Tc2As3P5 (space group P1) | DFT (PBEsol) | compression modulus 141 GPa
SnPb6S3Te4 (space group Cm) | DFT-LDA | formation enthalpy -0.41 eV/atom
Sr2PdPtBi2 (space group No. 7) | SOGGA | formation enthalpy -0.67 eV/atom
CaAgZnSi2 (space group No. 119) | HSEsol | density of states within about 0.2 eV of the Fermi energy 0.152 states/eV per atom | Voigt–Reuss–Hill shear modulus 53.98 GPa | isotropic Young's modulus in the Voigt–Reuss–Hill (VRH) scheme 133.6 GPa | second-order elastic constant C11 149.9 GPa | second-order elastic constant C12 40.26 GPa | second-order elastic constant C13 53.68 GPa
Nb3TaMo4 (space group No. 123) | r2SCAN meta-GGA | V/N 16.7 Å3/atom
rhombohedral KNbO3, (10-10) biaxial strain, ε = +0.5% | DFT (PBEsol) (remark: without LO-TO splitting) | highest phonon wavenumber at q = 0 (without LO–TO splitting) 575 1/cm [measured: unstrained KNbO3 (R3m): highest zone-centre phonon = 600 cm⁻¹ (A1(TO) frequency)]
Sc2AsPSe8 (space group C2) | SevenNet-0+D3(BJ) (machine-learned potential) (remark: without LO-TO splitting) | highest phonon wavenumber at q = 0 (without LO–TO splitting) 350 1/cm
Hf3NbN4 (space group Pmm2) | LDA (VWN) | density of states within about 0.2 eV of the Fermi energy 0.587 states/eV per atom
ScCu2AlO4 (space group No. 164) | PET-OMat-S (machine-learned potential) | V/N 11.6 Å3/atom
YTeF (space group No. 187) | DD-RSH-CAM | theoretical energy band gap 1.51 eV
Ge3Pb3C2 (space group No. 160) | r2SCAN meta-GGA | density of states within about 0.2 eV of the Fermi energy 0.218 states/eV per atom
PtAg (space group No. 187) | r2SCAN meta-GGA | density of states within about 0.2 eV of the Fermi energy 0.385 states/eV per atom | mean Fermi speed 9.108 10⁵ m/s | Voigt–Reuss–Hill shear modulus 59.26 GPa | isotropic Young's modulus in the Voigt–Reuss–Hill (VRH) scheme 160.2 GPa | second-order elastic constant C11 312.4 GPa | second-order elastic constant C12 140.4 GPa